Computed values

When La1 Se2 (P21/c) is measured, the band gap is 1.06 eV (film, optical transmission). At the TPSSh level, La1 Se2 in C2/m shows a computed largest gap near E_F of 1.473 eV and a computed energy gap between occupied and unoccupied states of 1.473 eV.
According to TM, Ca substituting for K in K2HfTaO6 in Fm-3m (1 in 8) has a mean density of states in a window of roughly ±0.4 eV centred on E_F of 0.406 states/eV per atom.
At the DSH level, Ga incorporated on the Pb sublattice in Br3 Cs1 Pb1 in R-3c (site fraction 1/6) (remark: doubtful) shows a computed largest gap near E_F of 1.009 eV, a cell spin magnetic moment of 0.500 Bohr magnetons and a maximum atom-resolved spin moment of 0.200 Bohr magnetons.
At the MS1 level, the Cr1 N1 Ti1(100) surface in P4/nmm (thickness t = 7.3 Å) (remark: doubtful) shows a mean density of states in a window of roughly ±0.2 eV centred on E_F of 0.425 states/eV per atom, a spin polarization near E_F of -7.65 % and a maximum atom-resolved spin moment of 2.359 Bohr magnetons.
According to r²SCAN, a neutral Hf-on-In antisite (next to 4 Hf, 2 In and 6 Ti) in Hf2Ti4In3 in C2/m (27-atom cell, from the pure elements) has a formation enthalpy of 0.95 eV.
According to r2SCAN+rVV10, CaCu3Si2Ge2O12 in C2/m has a net spin moment of 0.15 μ_B/atom.
At the HISS level, the Ba1 N6(010) surface in P2_1/m (thickness t = 6.5 Å) shows an IP of 6.32 eV.
At the r²SCAN level, Zn substituting for Ni (next to 2 Mn, 8 Ni and 2 Pt) in MnFePt2Ni12 in P4/mmm (1 in 24) shows a lattice constant a of 5.090 angstrom, a c-axis length of 7.144 angstrom, an average nearest-neighbor distance at the 12-coordinate dopant site of 2.577 angstrom and a relative variation of the volume per atom of 0.721 %.
At the r²SCAN level, Ti incorporated on the Ag sublattice in chalcopyrite AgGaS2 in I-42d (site fraction 1/8) (remark: doubtful: the moment doesn't fit the electron count, so bands are partly filled on this k-mesh) shows a cell spin magnetic moment of 2.198 Bohr magnetons and a maximum atom-resolved spin moment of 1.545 Bohr magnetons.
At the MS0 level, Pt2SSe2Te in Cm shows a mean density of states in a window of roughly ±0.4 eV centred on E_F of 0.193 states/eV per atom.
According to HSE, the Pt1 Pu2(001) surface in Pnma (thickness t = 9.2 Å) has an E_vac − E_F of 3.16 eV.
At the WC level, a (010) film of Cu2SiS3 (about 11 Å thick (on the ordered crystal's own axes)) shows an IP of 4.63 eV.
According to GGA-PBEsol, the Au4 Zn1(10-11) surface in R-3m (thickness t = 5.0 Å) has an E_vac − E_F of 4.89 eV.
According to mBEEF, the (11-20) surface of ScCrAs2 in R-3m (7.5 Å film) has an E_vac − E_F of 4.67 eV.
At the HSE12s level, a neutral O interstitial in LiSr4Fe3O12 in Im-3m (40-atom cell) shows a maximum atom-resolved spin moment of 3.446 Bohr magnetons.
According to r2SCAN+SOC, Ag substituting for In (8-fold site) in IrIn3 in P42/mnm (1 in 24) has a mean density of states in a window of roughly ±0.4 eV centred on E_F of 0.320 states/eV per atom.
At the HSE level, the Al1 Au1 S2(010) surface in P2/c (thickness t = 3.5 Å) shows a computed minimum direct energy gap of 2.892 eV.
At the r2SCAN+rVV10 level, a neutral Y-site vacancy (next to 6 Sb) in Bi1 Sb3 Y4 in Pm-3m (32-site supercell) (remark: doubtful) shows a cell spin magnetic moment of 0.239 Bohr magnetons and a maximum atom-resolved spin moment of 0.019 Bohr magnetons.
At the GGA-PBEsol level, In2Al3As5 in Cm shows a heat of formation of -0.33 eV atom⁻¹.
According to HSE06@PBE, tetragonal YOCl has a computed minimum direct energy gap of 6.652 eV.
At the vdW-DF3-opt1 level, a neutral Ta vacancy (site 3 of 3) in ZrTa5Mo6 in C2/m (24-atom cell, from the pure elements) (remark: doubtful: it includes the strain energy of another functional's geometry) shows a formation enthalpy of 4.86 eV.
When BaSb2O6 (P-31m) is measured, the volume is 15.59 Å³/atom (294 K, diffraction). At the GGA-PBEsol level, BaSb2O6 in P-31m shows a volume of 15.7 Å³ per atom.
According to GGA-PBEsol, the Rh7 V3(100) surface in C2/m (thickness t = 13.3 Å) has an E_vac − E_F of 4.33 eV.
According to r²SCAN, the neutral He interstitial in F6 Li1 Ru1 in P312 (24-site supercell) has a cell spin magnetic moment of 9 Bohr magnetons and a maximum atom-resolved spin moment of 2.171 Bohr magnetons.
At the HSE level, the H4 K2 Mg1(001) surface in I4/mmm (thickness t = 6.7 Å) shows a conduction band minimum below the vacuum level of 0.60 eV.
According to r²SCAN, In1 O3 Sb1 in R-3 (remark: doubtful) has an effective mass of electrons of 1.33 m0.
According to r2SCAN+D3(BJ), vanadium incorporated on the Ti sublattice in Ge1 Se6 Ti1 in P-1 (site fraction 1/4) has a lattice constant a of 3.564 angstrom, a unit cell dimension b of 6.867 angstrom, a c-axis length of 16.07 angstrom, an average nearest-neighbor distance at the 8-coordinate dopant site of 2.581 angstrom and a relative variation of the volume per atom of -0.351 %.
At the GGA-PBEsol level, Ge2 Mo1 Si4 Ta2 in C2 shows a heat of formation of -0.44 eV atom⁻¹.
According to vdW-DF-cx, RbMnSe2 in I-4m2 has a net spin moment of 1.00 μ_B/atom.
According to HISS, the Br3 Cd1 Tl1(010) surface in Pnma (thickness t = 8.2 Å) (remark: doubtful: a label or description may not fit the structure that was computed) has an IP of 7.49 eV.
According to r²SCAN, H4 Na2 Ni1 O10 Se2 in P-1 has a maximum atom-resolved spin moment of 1.710 Bohr magnetons.
At the rev-vdW-DF2 level, the (110) surface of IrRhZnGa in F-43m (8.5 Å film) shows an E_vac − E_F of 5.10 eV.